DFT results

Formula, Symmetry, Case, measured, Method, Remark, Result
orthorhombic PtSi, Pnma, -3.6% biaxial strain in the (001) plane, -, TPSS, -, density of states within about 0.2 eV of the Fermi energy 0.271 states/eV per atom
Ge2Al2Te5, #164, at 4 GPa, -, SCAN, doubtful, density of states within about 0.2 eV of the Fermi energy 0.138 states/eV per atom
NiCoIrSi6, #156, -, -, r2SCAN, -, density of states within about 0.2 eV of the Fermi energy 0.211 states/eV per atom
InSn3, Fm-3m, -, -, PBEsol, -, density of states within about 0.2 eV of the Fermi energy 0.582 states/eV per atom; average vF 10.70 10⁵ m/s
nickel (Ni), -, -, "shear modulus 80 GPa, Young's modulus 200 GPa (annealed), C11 247 GPa (fcc, 300 K)", r2SCAN, -, density of states within about 0.2 eV of the Fermi energy 1.266 states/eV per atom; average vF 3.458 10⁵ m/s; spin polarization near EF -77.58 %; G_Hill 104.9 GPa; aggregate Young's modulus Y (VRH) 270.7 GPa; second-order elastic constant C11 304.2 GPa
TiZrSi2, #47, at 12 GPa, -, PBEsol, -, density of states within about 0.2 eV of the Fermi energy 0.482 states/eV per atom; average vF 5.175 10⁵ m/s
NbTiO4, #119, +2.25% shear strain between [100] and [001], -, PBE, -, density of states within about 0.2 eV of the Fermi energy 0.564 states/eV per atom; spin polarization near EF 60.20 %; largest atomic spin magnetic moment 0.417 μB; E(ε) − E(0) 0.441 meV/atom; shear stress 0.584 GPa
Co4N, Pm-3m, +3.38% shear strain between [001] and [110], "Co4N (Pm-3m): ordered moment 1.75 μB (film, for Co, 17 K, polarised neutron reflectivity at 0.5 T)", PBE, -, density of states within about 0.2 eV of the Fermi energy 1.318 states/eV per atom; spin polarization near EF -80.70 %; largest atomic spin magnetic moment 1.947 μB; E(ε) − E(0) 2.838 meV/atom; shear stress 2.630 GPa
CoPt2Cu2, R3m, +3% uniaxial strain along [11-20], -, PBEsol, -, density of states within about 0.2 eV of the Fermi energy 0.805 states/eV per atom; spin polarization near EF -53.86 %; largest atomic spin magnetic moment 1.801 μB; E(ε) − E(0) 8.772 meV/atom; tension-positive uniaxial stress 6.738 GPa
GeSi4C5, #160, at 6 GPa, -, optB88-vdW, -, density of states within about 0.2 eV of the Fermi energy 0.166 states/eV per atom
copper gallium oxide (CuGaO2), #99, -, -, LDA+U, -, density of states within about 0.2 eV of the Fermi energy 0.303 states/eV per atom; average vF 5.638 10⁵ m/s
VPtSe4, C2/m, -, -, PBE+D3(BJ), -, density of states within about 0.2 eV of the Fermi energy 0.405 states/eV per atom; spin polarization near EF 61.00 %; largest atomic spin magnetic moment 1.264 μB
SnNi4Lu, #216, -, -, PBE, -, density of states within about 0.2 eV of the Fermi energy 0.892 states/eV per atom
TaNbW2Mo2, Amm2, +1% uniaxial strain along [010], -, PBE, -, density of states within about 0.2 eV of the Fermi energy 0.491 states/eV per atom
Sn4SiC3, #156, -, -, rev-vdW-DF2, -, density of states within about 0.2 eV of the Fermi energy 0.318 states/eV per atom
Cd4SeTe3, R-3m, -, -, PBEsol, doubtful, density of states within about 0.2 eV of the Fermi energy 0.351 states/eV per atom
Zn2SrSb2, #164, -, -, PBE, doubtful, density of states within about 0.2 eV of the Fermi energy 0.038 states/eV per atom
MoRuGeSi3, #99, -, -, LDA, -, density of states within about 0.2 eV of the Fermi energy 0.465 states/eV per atom
NbTi3N4, #123, +1.2% uniaxial strain along [110], -, PBE, -, density of states within about 0.2 eV of the Fermi energy 0.437 states/eV per atom; tension-positive uniaxial stress 6.220 GPa
CoRuV2Si2, #166, -1.5% biaxial strain in the (0001) plane, -, PBE, -, density of states within about 0.2 eV of the Fermi energy 0.893 states/eV per atom
NaSbTe2, #123, -, -, BLYP, doubtful, density of states within about 0.2 eV of the Fermi energy 0.489 states/eV per atom
WNbS2Se2, -, "2D form, +1.5% biaxial strain in its plane", -, LDA, -, density of states within about 0.2 eV of the Fermi energy 0.475 states/eV per atom
MoWTaP3, #156, +1.5% uniaxial strain along [0001], -, revPBE, "doubtful: the k-mesh, or the interpolation on it, may be too coarse", density of states within about 0.2 eV of the Fermi energy 0.429 states/eV per atom
Hf2LaNaTe6, #38, -, -, r2SCAN, -, density of states within about 0.2 eV of the Fermi energy 0.078 states/eV per atom
CdMg2SbCl3, #123, on the lattice of Mg2CdAsCl3, -, PBE, -, density of states within about 0.2 eV of the Fermi energy 0.017 states/eV per atom; G_Hill 29.63 GPa; aggregate Young's modulus Y (VRH) 77.45 GPa; second-order elastic constant C11 123.2 GPa; second-order elastic constant C12 27.97 GPa; second-order elastic constant C13 38.10 GPa
Sn2AuNi5, #38, -, -, PBEsol, -, density of states within about 0.2 eV of the Fermi energy 0.609 states/eV per atom
NbWSe3Te, #156, +1% biaxial strain in the (0001) plane, -, r2SCAN+rVV10, -, density of states within about 0.2 eV of the Fermi energy 0.500 states/eV per atom
AlB3N2P2, #156, +1.2% biaxial strain in the (0001) plane, -, r2SCAN+D3(BJ), -, density of states within about 0.2 eV of the Fermi energy 0.167 states/eV per atom; mean in-plane stress σ∥ (positive = tensile) 5.543 GPa
Nb2CN, #123, +3% shear strain between [001] and [110], -, r2SCAN+rVV10, doubtful: the differences between the cells may be largely numerical noise or rounding, density of states within about 0.2 eV of the Fermi energy 0.433 states/eV per atom
HfTiN, Pmn21, +1.2% biaxial strain in the (010) plane, -, PBE, -, density of states within about 0.2 eV of the Fermi energy 0.466 states/eV per atom
Si4C3Ge, P3m1, -, -, LDA, -, density of states within about 0.2 eV of the Fermi energy 0.227 states/eV per atom
InLa3O, #221, on the lattice of Pr3InO, -, r2SCAN+rVV10, -, density of states within about 0.2 eV of the Fermi energy 0.553 states/eV per atom; G_Hill 46.14 GPa; aggregate Young's modulus Y (VRH) 117.3 GPa; second-order elastic constant C11 155.7 GPa; second-order elastic constant C12 50.13 GPa; second-order elastic constant C44 42.17 GPa